Computed values

formula, symmetry, system, observed, functional, volume [Å³/atom]
GaZnBa, No. 187, -, -, DFT-r2SCAN, 29
Zr2YN3, No. 139, +0.5% biaxial strain in the (001) plane, -, DFT-r2SCAN, 13
In7P2As4Sb, R3m, -, -, DFT-HSE06, 29
6H-CdI2, No. 156, -, CdI2 (R-3m): volume = 35.47 Å³/atom (diffraction), DFT (LDA), 34
AlNaCs2F6, No. 225, -, AlNaCs2F6 (R-3m): volume = 16.42 Å³/atom (diffraction), MS0, 16
Al2Zn2La, No. 139, -, volume = 20.29 Å³/atom (diffraction), PET-OMat-S (machine-learned potential), 20
Zn2KRbSb2, No. 164, -, -, DFT (LDA), 29
delafossite AlCuO2, No. 166, +2% biaxial strain in the (10-10) plane, unstrained AlCuO2 (R-3m): volume = 10.04 Å³/atom (diffraction), r2SCAN-L, 10
In4NiCoY2, No. 38, -, -, DFT-HSE06, 21
Be2BaPAs, No. 107, -, -, DFT-r2SCAN, 19
V6CuNi, Pm-3, -, -, DFT-PBEsol, 12
Pb5SnTe6, C2/m, -, -, rev-vdW-DF2, 35
Al2InSc3N6, No. 164, -, -, DFT-r2SCAN, 11
tolovkite (IrSbS), No. 198, -, IrSbS (Pca21): volume = 18.23 Å³/atom (diffraction), DFT-r2SCAN, 19
Al4CuAg2Ir, No. 156, -0.8% uniaxial strain along [11-20], -, DFT-PBEsol, 15
B1 ZnO, -, -, "ZnO (P63mc): volume = 11.90 Å³/atom (298 K, diffraction)", TPSS, 10
TiAg2BeS4, No. 121, -, -, DFT-HSE06, 20
SnCdAgCuS4, No. 82, -, -, HSE12, 23
MoTiZrN3, No. 149, -, -, PET-OMat-S (machine-learned potential), 11
high-temperature hexagonal Al2BaO4, -, -, volume = 14.88 Å³/atom (diffraction), PET-MAD-S 1.6+D3(BJ) (machine-learned potential), 15
SnZnCu2S4, No. 82, +2.4% biaxial strain in the (001) plane, "unstrained SnZnCu2S4 (I-4): volume = 20.02 Å³/atom (293 K, diffraction)", BEEF-vdW, 21
Ta2Se, No. 129, +1.6% uniaxial strain along [100], unstrained Ta2Se (P4/nmm): volume = 18.67 Å³/atom (diffraction), rVV10, 20
NiSrSi2, No. 12, -, -, r2SCAN+rVV10, 19
Ag5LiSb2O8, No. 81, -, -, DFT-HSE06, 15